We ran HSE06+D3(BJ) on C7H8S (P21) (+1.2% biaxial strain in the (010) plane) and found that its theoretical energy gap is 4.7 eV.
We ran HSE06 hybrid DFT on orthorhombic aluminum niobate (Cmcm, #63) (on the lattice of AlVO4) and found that its theoretical energy gap is 5.1 eV.
Experimentally, unstrained PdSe2 (layered pentagonal, Pbca) has a band gap of 0.5 eV (optical transmission and reflection). We ran HSE06 hybrid DFT on 1T-PdSe2 (P-3m1) (+1.2% uniaxial strain along [0001]) and found that its theoretical energy gap is 0.0 eV.
We ran DD-r2SCANH on rhombohedral Li₇TaO₆ (R3, #146) (+1% biaxial strain in the (10-10) plane) and found that its theoretical energy gap is 7.6 eV.
We ran r2SCAN meta-GGA on orthorhombic KTlAu₂I₄ (I222, #23) and found that its theoretical energy gap is 2.7 eV.
When tetragonal InGa₂TiP₄ (P4̄2m, #111) is calculated with HSE06 hybrid DFT (remark: doubtful), the theoretical energy gap is 0.8 eV.
We ran r2SCAN+SOC on B19 TiPd (-0.5% uniaxial strain along [001]) and found that its theoretical energy gap is 0.0 eV.
We ran DFT-LDA on tetragonal Cu₄FeAl₅ (P4/mmm, #123) and found that its theoretical energy gap is 0.0 eV.
When orthorhombic PuSn₂ (Cmmm, #65) is calculated with optB86b-vdW, the theoretical energy gap is 0.0 eV.
When Mg3BN3 (P4/mmm) is calculated with HSE12s, the theoretical energy gap is 1.4 eV.
When hexagonal Al₂LiAgO₄ (P6̄m2, #187) is calculated with HSE12s, the theoretical energy gap is 3.7 eV.
When trigonal SbS (P3̄m1, #164) is calculated with HSE06 hybrid DFT, the theoretical energy gap is 0.0 eV.